DFT results

| Formula | Space group | Method | Remark | Highest phonon wavenumber at q = 0 (without LO–TO splitting) [cm-1] | lab value |
|---|---|---|---|---|---|
| trigonal Te | P3121, trigonal | r2SCAN+D4 | without LO-TO splitting | 139 | highest zone-centre phonon 141.2 cm⁻¹ (powder, Raman) |